Calculated properties

Ca$_{7}$Mg$_{5}$Te$_{4}$O$_{24}$ in P2 by r2SCAN -> volume 11.6 Å³/atom
CaPd3Ga2 in P6/mmm by r2SCAN -> volume 17.8 Å³/atom
CaAgSb in Pnma by r2SCAN+rVV10 -> volume 24.6 Å³/atom; vs lab value: volume 24.75 Å³/atom (diffraction)
Mg$_{5}$Ga$_{3}$ in C2/m by r2SCAN -> volume 19.9 Å³/atom
CuIn5Se8 in F-43m by r2SCAN -> volume 25.5 Å³/atom
IrAsS in Pmn21 by r2SCAN -> volume 16.9 Å³/atom
rubidium carbodiimide (Rb$_{2}$CN$_{2}$) in C2/m by r2SCAN+rVV10 -> volume 20.1 Å³/atom
ThCu2Si2 in I4/mmm by r2SCAN -> volume 16.5 Å³/atom
Lu2SnTe4 in Fd-3m by r2SCAN+rVV10 -> volume 36.2 Å³/atom
CaCuBO3 in P21/m by r2SCAN+rVV10 -> volume 11.5 Å³/atom
HfZr$_{3}$ in Pm$\bar{3}$m by r2SCAN -> volume 23.1 Å³/atom
hexagonal CsScF3 in P6_3/mmc, #194 by r2SCAN+rVV10 -> volume 18.3 Å³/atom